DFT results

crystal  symmetry  method  atomic volume [Å³ per atom]  experiment
Cr2B3  Cmcm  PBEsol  7.7  volume 8.10 Å³/atom (diffraction)
oxovanadium(V) phosphate  P4/nmm  r2SCAN  11.8  VO(PO4) (Pnma): volume 11.87 Å³/atom (diffraction)